DFT results

Task: estimate the LAK result for Pb2ZrNbO6 (space group R3m).
Answer: density of electronic states g(E) within roughly 0.2 eV on either side of the Fermi level 0.405 states/eV per atom

Task: estimate the PBE0@PBE result for KMgLaWO6 (space group F-43m).
Answer: theoretical lowest direct band-gap energy E_dir 5.362 eV

Q: What does GW (G0W0@PBE) give for GeSiO4 (space group Cmmm) ([001]–[010] shear strain: +1.5%)?
A: The theoretical band gap is 5.05 eV.

Experimentally, SnSSe (alloy, P-3m1) has a band gap of 1.59 eV (nanostructure, diffuse reflectance).
Q: What does GW (G0W0@LDA) give for Janus SnSSe (space group P3m1)?
A: The theoretical band gap is 1.14 eV.

Q: What does r²SCAN give for CoSi2 (space group I4/mmm) (remark: doubtful: it includes the strain energy of another functional's geometry)?
A: The total energy with respect to the Cmce structure is 368.9 meV/atom.

Q: What does PBEsol give for TiCo (space group Pm-3m) (-4.5% biaxial (001) strain at constant perpendicular cell length) (remark: not the ground state)?
A: The lowest zone-center optical phonon frequency (negative if imaginary) is 266.8 1/cm.

Task: estimate the PET-MAD-S 1.6 (machine-learned potential) result for InGa2AsSb2 (space group I-4m2) (in the InGa2PSb2 lattice).
Answer: Voigt–Reuss–Hill shear modulus 27.72 GPa, Young's modulus E in the Hill approximation 71.87 GPa, second-order elastic constant C11 101.8 GPa, second-order elastic constant C12 28.07 GPa, second-order elastic constant C13 45.99 GPa and second-order elastic constant C33 85.82 GPa

Measurements on unstrained ZnGeN2 (Pna21) find a volume of 11.40 Å³/atom (diffraction).
Q: What does PBEsol give for ZnGeN2 (space group R3m) ((0001) plane strained biaxially by +1.6%)?
A: The V/N is 11.8 Å^3/atom.

Q: What does r²SCAN give for Cd4SSe2Te (space group P3m1) (+1.5% biaxial (0001) strain at constant perpendicular cell length)?
A: The mean nearest-neighbour distance is 2.666 Å, the shortest Se–neighbor distance in the first coordination shell is 2.684 Å and the maximum first-shell bond length around selenium is 2.697 Å.

Task: estimate the GFN1-xTB (tight binding) result for CoNiSi4 (space group C2/m) ((001) plane strained biaxially by +2%).
Answer: V/N 14.4 Å^3/atom

Q: What does PBE give for RuNi3Ge2Si2 (space group Pm) ((001) plane strained biaxially by -1%)?
A: The V/N is 13.3 Å^3/atom.

Q: What does PBEsol give for AlMoPt2 (space group Pmm2)?
A: The theoretical band gap is 0.00 eV.

Task: estimate the vdW-DF-cx result for Ir2CoNi5Si8 (space group Pm).
Answer: theoretical band gap 0.00 eV

Task: estimate the r²SCAN result for Li2Tl3VF9 (space group Pmc21).
Answer: magnetization M 0.07 μB/atom

Q: What does SCAN give for NbTaGe2 (space group P4/mmm) (remark: doubtful: it includes the strain energy of another functional's geometry)?
A: The E_form is -0.03 eV atom⁻¹.

As measured, ScCu (Pm-3m) has a volume of 17.26 Å³/atom (diffraction).
Task: estimate the PET-MAD-S 1.6 (machine-learned potential) result for CsCl-type ScCu.
Answer: V/N 17.1 Å^3/atom

Q: What does PBE+D3 give for CuCl2 (space group P4/mmm)?
A: The density of electronic states g(E) within roughly 0.2 eV on either side of the Fermi level is 0.563 states/eV per atom and the average vF is 4.283 10⁵ m/s.

Task: estimate the PET-OMAD-S (machine-learned potential) result for AgHg (space group P2_13).
Answer: E_form 0.04 eV atom⁻¹

Task: estimate the optB88-vdW result for Ba3Zr2O7 (space group I4/mmm).
Answer: theoretical band gap 3.12 eV

Task: estimate the LDA result for SnGe2SiO8 (space group C2/m) ((001) plane strained biaxially by +3%).
Answer: maximum first-shell bond length around tin 2.051 Å and strain perpendicular to the (001) plane -3.147 %

Q: What does mBJ give for Hf2ZrSiO8 (space group I-4m2)?
A: The theoretical band gap is 5.76 eV.

Q: What does SCAN give for Ru3Co2NiCu2 (space group C222)?
A: The density of electronic states g(E) within roughly 0.2 eV on either side of the Fermi level is 0.867 states/eV per atom, the spin polarisation of the electronic states near the Fermi level is -13.45 % and the highest spin moment of any atom is 1.851 μ_B.

Task: estimate the PET-OMAD-S+D3(BJ) (machine-learned potential) result for Sb4Se3SI4 (space group Pm) (+1% uniaxial strain along [100]).
Answer: V/N 27.8 Å^3/atom

Q: What does LDA give for ScGe2SbTe5 (space group P3m1) (remark: doubtful: it includes the strain energy of another functional's geometry)?
A: The E_form is -0.39 eV atom⁻¹.

Task: estimate the PBE result for Pb3Si3C4Ge2 (space group P3m1) (20 GPa).
Answer: theoretical band gap 0.00 eV

Experiment gives PbZrO3 (Pbam) at ambient pressure a volume of 14.27 Å³/atom (100 K, diffraction).
Q: What does SCAN give for cubic PbZrO3 (space group Pm-3m) (at 6 GPa)?
A: The V/N is 13.9 Å^3/atom.

Q: What does PBEsol give for NiAs-type CuSn?
A: The density of electronic states g(E) within roughly 0.2 eV on either side of the Fermi level is 0.309 states/eV per atom and the average vF is 11.85 10⁵ m/s.

Q: What does MACE-MPA-0 (machine-learned potential) give for InAgSi2O6 (space group I-42m)?
A: The lowest zone-center optical phonon frequency (negative if imaginary) is -180.2 1/cm.

Task: estimate the vdW-DF2 result for MnNiTi2O6 (space group R3) (remark: not the ground state).
Answer: magnetization M 0.70 μB/atom

Task: estimate the PET-MAD-S 1.6 (machine-learned potential) result for TaWO4 (space group Cmmm).
Answer: Voigt–Reuss–Hill shear modulus 123.4 GPa and Young's modulus E in the Hill approximation 322.4 GPa

Task: estimate the optB88-vdW result for CuBiCl4 (space group C2/m).
Answer: V/N 24.6 Å^3/atom

Experimentally, AgInSe2 (I-42d) has a volume of 27.27 Å³/atom (diffraction).
Q: What does PBE give for AgInSe2 (space group P4/mmm)?
A: The V/N is 23.0 Å^3/atom.